DFT results

[DFT (r2SCAN)] hexagonal AlPtNb (P6_3/mmc): cell volume per atom = 15.8 A^3/atom
[HSE06, as a correction to r2SCAN] triclinic W4NiMg3Pb2Ca2Sr4O24 (P-1), (1-11) face, against: InP (remark: about 1.6 eV more on a face of like energy): ionization potential from the HSE06 hybrid functional = 5.47 eV, EA (HSE06) = 1.64 eV
[r2SCAN+rVV10] monoclinic Sc2BiSbO8 (P2): cell volume per atom = 12.0 A^3/atom
[HSEsol] rhombohedral Zn6HgO7 (R3): cell volume per atom = 12.2 A^3/atom
[DFT (r2SCAN)] β-Si3N4: cell volume per atom = 10.4 A^3/atom [expt.: volume = 10.39 Å³/atom (200 K, diffraction)]
[r2SCAN+U] orthorhombic Fe3V2O12As (Cmcm): maximum local magnetic moment = 3.99 μ_B, μ_0M = 0.00 T, ferromagnetic stabilization energy relative to the lowest competing magnetic order = -24 meV per magnetic atom
[an estimate of Ce³⁺'s light (PBEsol ΔSCF and a learned potential's force constants)] cubic ordered CsBa0.5Ca0.5H3 (Fm-3m): estimated Stokes shift of the Ce³⁺ emission = 0.61 eV, predicted full width at half maximum of each of the two Ce³⁺ emission sub-bands at 300 K = 430 meV
[r2SCAN+U] triclinic W4Nb4GaCs3O24 (P1): bulk modulus K = 96 GPa
[DFT (r2SCAN)] Sc3NbP4 (Pm-3m): density = 4.09 g/cm^3, energy above the lowest-energy combination of other phases = 108 meV atom⁻¹, atomisation energy per atom = 5.44 eV per atom, total DOS at the Fermi energy = 0.36 per eV per atom
[DFT (r2SCAN)] tetragonal Pb2Rh (I4/mcm), (211) face: E_surf = 0.59 J m⁻²
[hybrid DFT (HSE06)] trigonal ordered Ge0.75Si0.25O2 (P3_221): total magnetic moment per atom = 0.00 Bohr magnetons per atom
[DFT (r2SCAN)] rhombohedral NiCr3Ru4B8O24 (R-3): cell volume per atom = 8.9 A^3/atom
[DFT (r2SCAN)] trigonal Ag9Li3Te2 (P-3): density = 7.09 g/cm^3, energy above the lowest-energy combination of other phases = 44 meV atom⁻¹, atomisation energy per atom = 2.86 eV per atom, total DOS at the Fermi energy = 0.19 per eV per atom
[DFT (PBEsol)] tetragonal Zr2O3 (P-4m2), (001) face: WF = 3.23 eV
[DFT (r2SCAN)] cubic AgCa3O (Pm-3m), (210) face: E_surf = 0.78 J m⁻²
[r2SCAN+rVV10] rhombohedral SbSeBr (R3m): total magnetic moment per atom = 0.00 Bohr magnetons per atom